DFT results

At the PET-OMat-S (machine-learned potential) level, ZrTi2Ir (space group Ama2) (remark: doubtful: the cell is unstable against strain in DFT) shows an incompressibility of 155 GPa.

According to r2SCAN+SOC, Cs2PdH2 (space group Pnnm) has a harmonic average of the effective mass of holes over crystal directions of 1.930 m_e.

At the BEEF-vdW level, an indium-for-magnesium substitution (site 1 of 3) in Mg5YAg6 (space group P2/m) (10% In-doped) shows a density of states N(E) averaged over approximately EF ± 0.4 eV of 0.356 states/eV per atom.

At the DFT (PBEsol) level, a (001) slab of InAs (indium(III) arsenide) (space group P42/mnm) (thickness t = 6.5 Å) shows an ionization potential (IP) of 4.88 eV. Measurements on InAs (F-43m) find an ionisation energy of 5.3 eV (photoemission threshold).

At the hybrid DFT (HSE06) level, Zn2GeO4 (zinc germanate) (space group R-3) (remark: doubtful: it includes the strain energy of another functional's geometry) shows a ΔEf of -1.67 eV per atom.

According to hybrid DFT (HSE06), a neutral V vacancy in ZrV4Mo (space group F-43m) (24-atom cell) has a density of states N(E) averaged over approximately EF ± 0.4 eV of 0.825 states/eV per atom.

According to DFT (r2SCAN), neutral interstitial hydrogen in ZnSn2 (space group Fm-3m) (24-site supercell) (remark: doubtful) has a density of states N(E) averaged over approximately EF ± 0.4 eV of 0.364 states/eV per atom.

At the SCAN+rVV10 level, the (100) surface of UMoC2 (space group Pnma) (11.2 Å film) shows an electron work function of 3.84 eV.

According to TM, the (010) surface of Ta2VO6 (space group C2/m) (3.7 Å film) has an ionization potential (IP) of 3.65 eV.

According to HSE03, an atomically thin sheet of Te2As2Se (space group R-3m) (1-layer) has a calculated Eg (direct) of 1.257 eV.

At the DFT (LDA) level, La6Cu3Zn10In2Ga9 (space group P2) (dopants close together) (remark: doubtful: the average over energy may be far from the value at the Fermi level itself, and can even change the other way) shows a density of states N(E) averaged over approximately EF ± 0.4 eV of 0.384 states/eV per atom.

According to DFT (r2SCAN), Sn substituting for Bi in CaCuBi (space group P4/nmm) (1 in 8) has a density of states N(E) averaged over approximately EF ± 0.4 eV of 0.157 states/eV per atom.

At the DFT (r2SCAN) level, Pb substituting for Al (next to 6 Al, 3 Co, 4 Ir and 1 Pt) in Ir2Co2PtAl5 (space group P-1) (1 in 15) shows a cell parameter a of 4.047 Å, a lattice constant b of 5.206 Å, a length of lattice vector c of 7.062 Å, a ⟨d⟩ from the doped site to its 14 NNs of 2.834 Å and a per-atom volume change ΔV/V0 of 3.075 %.

According to DFT (PBEsol), Ir7Ga (space group Fm-3m) has a density of states N(E) averaged over approximately EF ± 0.4 eV of 0.824 states/eV per atom, a Hill shear modulus of 191.0 GPa, a Hill-averaged Young's modulus of 484.9 GPa, an elastic stiffness constant C11 of 540.2 GPa, an elastic stiffness constant C12 of 255.2 GPa and an elastic stiffness constant C44 of 232.4 GPa.

According to DFT (PBEsol), a neutral O interstitial in HfTi2C (space group Cmmm) (36-atom cell, from the pure elements) has a formation energy E_f of -5.34 eV.

At the DFT (LDA) level, a sheet of SrHI shows an ionization potential (IP) of 6.53 eV.

At the hybrid DFT (HSE06) level, an indium-for-zinc substitution in K2ZnGe2O6 (space group C2221) (1/4 substitution) shows a ΔE_sub of 2.02 eV.

According to PET-OMat-S (machine-learned potential), ScPtGa (space group P-62m) has a Hill shear modulus of 50.42 GPa, a Hill-averaged Young's modulus of 132.6 GPa, an elastic stiffness constant C11 of 194.6 GPa, an elastic stiffness constant C12 of 92.13 GPa, an elastic stiffness constant C13 of 93.06 GPa and an elastic stiffness constant C33 of 141.4 GPa.

At the r2SCAN+rVV10 level, an atomically thin sheet of ZrSnPtS6 (space group Cm) (1-layer) shows an electron effective mass of 0.88 m_e.

According to DFT (r2SCAN), a germanium-for-lead substitution (next to 5 S and 1 Se) in Pb7SnS6Se2 (space group P-1) (1/14 substitution) has a cell parameter a of 4.300 Å, a lattice constant b of 7.296 Å, a length of lattice vector c of 14.80 Å, a ⟨d⟩ from the doped site to its 6 NNs of 2.947 Å and a per-atom volume change ΔV/V0 of 0.913 %.

According to hybrid DFT (HSE06), an ordered Cd0.75Zn0.25S0.5Se0.5(010) slab (space group Amm2) (thickness t = 15.8 Å) has a calculated VBM–CBM gap of 1.85 eV.

According to DFT (LDA), a bismuth-for-antimony substitution in Ga4SnSb2Se (space group I-42m) (1/10 substitution) (remark: doubtful: it includes the strain energy of another functional's geometry) has a ΔE_sub of 0.41 eV.

At the DFT (r2SCAN) level, Ag4SiCO6 (space group Pm) shows an average distance between C and its 3 nearest neighbours of 1.292 Å and an average distance between Si and its 3 nearest neighbours of 1.645 Å.

At the BLYP level, a K3CrH6(110) slab (space group Fm-3m) (thickness t = 5.9 Å) shows a magnetic moment of 0.30 Bohr magnetons per atom.

At the hybrid DFT (HSE06) level, a Nb4CoAs(101) slab (space group P4/mcc) (thickness t = 3.9 Å) shows a density of states N(E) averaged over approximately EF ± 0.2 eV of 0.459 states/eV per atom.

At the hybrid DFT (HSE06) level, a neutral carbon vacancy (next to 6 Hf) in ordered Hf1.5Zr0.5CSn (space group P3m1) (32-atom supercell, elemental reference states) (remark: doubtful: it includes the strain energy of another functional's geometry) shows a formation energy E_f of 3.48 eV.

At the rVV10 level, a neutral O vacancy in RbO8 (space group P4/mmm) (36-atom cell, O-rich) shows a formation energy E_f of 1.68 eV.

According to vdW-DF2, a sulfur-for-chlorine substitution in Rb2TcCl6 (rubidium hexachlorotechnetate(IV)) (space group Fm-3m) (1/24 substitution) has a density of states N(E) averaged over approximately EF ± 0.4 eV of 0.791 states/eV per atom.

At the CAM-B3LYP level, a scandium-for-tin substitution in CaSnO3 (calcium tin oxide) (space group R-3) (1/8 substitution) shows a calculated largest energy gap near the Fermi level of 4.782 eV, a calculated gap between the highest occupied and lowest unoccupied levels of 2.934 eV, a M_tot per cell of 1 μ_B and a highest spin moment of any atom of 0.284 μ_B. When undoped CaSnO3 (R-3) is measured, the band gap is 4.4 eV (powder, optical absorption).

According to DFT (r2SCAN), Y4Sc4CdIn23 (space group I4/mmm) has a density of states N(E) averaged over approximately EF ± 0.4 eV of 0.405 states/eV per atom.

At the DFT (PBEsol) level, Ac2S2Te (space group P-3m1) shows a Debye characteristic temperature from elastic data of 196.0 K.

At the GFN1-xTB (tight binding) level, Al2Ga3P2As3 (space group Cm) shows a mixing energy relative to Al5P2As3 and Ga5P2As3 in the Imm2 structure of -34.05 meV atom⁻¹.